At the GFN1-xTB (tight binding) level, Si3C2 (Cm, no. 8) shows a calculated electronic band gap of 0.0 eV. According to HSE06@PBE, a sheet of AgAlCl4 (C2/m) (2 layers) has a calculated lowest direct band-gap energy E_dir of 4.794 eV. According to PW91, an ordered Zr0.5Ti0.5O2(001) slab (P2/c, no. 13) (12.7 Å film) has an electron affinity (EA) of 3.9 eV. According to DFT-LDA, the point defect Se_{S} (site 2 of 4) in SnW2NbS8 (P-6m2, no. 187) (1 in 24) (remark: doubtful: it includes the strain energy of another functional's geometry) has a substitution energy of 0.8 eV. At the DFT-LDA level, a Hg2AsI(11-20) slab (R3m, no. 160) (8.9 Å film) shows an electron affinity (EA) of 4.2 eV. According to GGA-PBE, the point defect Si_{Ge}^{×} in ordered Ge1.5Si1.5N4 (R-3m, no. 166) (28-atom cell, from the pure elements) has a formation energy of -2.5 eV. At the DFT-LDA level, a 2D slab of ordered W0.5Mo0.5Se2 (C2/m, no. 12) (1 layer) shows an electron affinity (EA) of 4.2 eV. According to optB88-vdW, Sb substituting for Se (site 3 of 3) in HfTiSSe3 (P3m1) (1 in 12) (remark: doubtful: it includes the strain energy of another functional's geometry) has a substitution energy of 2.0 eV. According to r²SCAN+SOC, a neutral Ga-on-As antisite (next to 3 Ga and 1 In) in In2Ga2SbAs3 (R3m) (32-atom cell, from the pure elements) (remark: doubtful: it includes the strain energy of another functional's geometry) has a formation energy of 1.5 eV. According to GGA-PBEsol, a NiMgKO6I(11-20) slab (P312, no. 149) (5.2 Å film) has an electron affinity (EA) of 5.7 eV. According to HSE06@PBE, a phenacite-type Ge3N4(0001) slab (7.8 Å film) has an ionisation energy of 6.8 eV. At the PBE+D3(BJ) level, a zinc-blende SiC(110) slab (4.6 Å film, hydrogen-capped) (remark: doubtful: it includes the strain energy of another functional's geometry) shows a surface energy γ relative to the bulk crystal and gas-phase H2 of 0.172 J m⁻². According to GGA-PBEsol, the point defect Ba_{K} in ordered K0.5Li0.5Ta0.5Nb0.5O3 (R3, no. 146) (1 in 4) has a lattice parameter a of 5.594 angstrom, a c of 13.95 angstrom, an average nearest-neighbor distance at the 12-coordinate dopant site of 2.799 angstrom and a volumetric strain based on volume per atom of 1.379 %. At the GGA-PBEsol level, Ca2F3Br (R3m, no. 160) shows a low-frequency dielectric constant of 8. At the GGA-PBE level, CdCs2ClF3 (Immm, no. 71) (remark: doubtful: the cell and its end members may not have kept one structure) shows a mixing energy relative to Cs2CdCl4 and Cs2CdF4 in the I4/mmm structure of 71.50 meV atom⁻¹. According to GGA-PBEsol, a C40 TaSi2(0001) slab (13.2 Å film) has a calculated electronic band gap of 0.0 eV. When bulk TaSi2 (P6422) is measured, the band gap is 0 eV (a metal, no gap).